Calculated properties

When a neutral Mo_W center in MoW2NbSe8 (P-6m2, no. 187) (36-atom cell, from the pure elements) is calculated with r2SCAN+D3(BJ), the formation energy is -0.44 eV.

In experiments on GeSe (Pnma), the smallest direct gap is 1.52 eV (nanostructure, 4 layers, diffuse reflectance). We ran HSE06@PBE on a sheet of α-GeSe (Pnma) (2 layers) and found that its calculated smallest direct gap is 1.449 eV.

When ordered CoSi0.25Ge0.75 (Cm, no. 8) is calculated with DFT-PBEsol, the formation energy is -0.36 eV/atom.

We ran DFT-PBE on the MoZrP2(11-20) surface (P-6m2, no. 187) (9.9 Å film) and found that its calculated band gap is 0.00 eV.